DFT results

- TiNb2Ba3O9 (P-3m1, No. 164), 10 GPa: DFT (r2SCAN) density of states within about 0.4 eV of the Fermi level 0.223 states/eV per atom
- pyrite-type platinum pernitride, -1.5% biaxial strain in (111), no Poisson relaxation: hybrid DFT (HSE06) electron effective mass 0.75 electron masses
- AgMo (Pm-3m, No. 221): DFT (LDA) density of states within about 0.2 eV of the Fermi level 1.306 states/eV per atom, mean Fermi velocity 4.184 10⁵ m/s, energy relative to the Pmma structure 470.7 meV/atom
- AlMn3Te6 (Pm, No. 6), 1.5 GPa: SevenNet-0 (machine-learned potential) volume 27.4 Å³ per atom
- triuranium silicide (U3Si) (I4/mcm, No. 140): DFT-PBEsol formation energy -0.24 eV per atom; vs observed: formation enthalpy = -22 kcal/mol (298 K)
- C6H8O4 (P1, No. 1), +3.6% equibiaxial strain in (010): HSE06+D3 lattice constant a 4.597 Å, lattice constant b 4.448 Å, lattice constant c 8.410 Å, density 1.474 g/cm³, mean distance to the nearest neighbour 1.093 Å, shortest distance from O to its first shell of neighbours 0.973 Å; vs observed: C6H8O4 (P1): a = 4.558, b = 4.747, c = 8.15 Å (293 K, X-ray diffraction, on the paper's own axes)
- Rb2NiF5 (P4/mmm), spins ferromagnetic: DFT (r2SCAN) largest spin moment on one atom 0.934 μB
- hawleyite (cadmium sulphide), +2% uniaxial strain parallel to [110]: hybrid DFT (HSE06) calculated band gap 2.03 eV; vs observed: unstrained CdS (sphalerite, F-43m): band gap = 2.42 eV (298 K)
- Ti3Ru4Sb (R-3m): SevenNet-0 (machine-learned potential) elastic constant C44 42.88 GPa, Poisson's ratio (Hill average) 0.395, longitudinal speed of sound in a polycrystal 5.394 km/s, transverse speed of sound in a polycrystal 2.243 km/s, elastic Debye temperature 305.4 K
- BiAu3O6 (Cmmm, No. 65), constrained to the Cu3BiO6 lattice: DFT-PBEsol calculated band gap 0.00 eV
- Ir3Sn4 (C2/m), -2.4% uniaxial strain along [100]: DFT-PBEsol volume 19.6 Å³ per atom
- Nb3HfO8 (R-3m, No. 166): DFT (r2SCAN) density 7.816 g/cm³, mean distance to the nearest neighbour 2.131 Å, lattice constant a 3.585 Å, lattice constant c 33.51 Å, mean distance from the Nb site to its 8 nearest neighbours 2.155 Å
- NbVNi8 (Pmmm): SevenNet-l3i5 (machine-learned potential) formation energy -0.12 eV per atom
- ordered Ge1.5Si1.5N4 (R3, No. 146), +1.5% uniaxial strain parallel to [0001]: DFT (r2SCAN) calculated smallest direct gap 3.566 eV
- SnRb2Cl4I2 (I4/mmm, No. 139): revTPSS median energy of the optical transitions 7.727 eV
- TaRuAgO6 (P312): MACE-MPA-0 (machine-learned potential) volume 13.0 Å³ per atom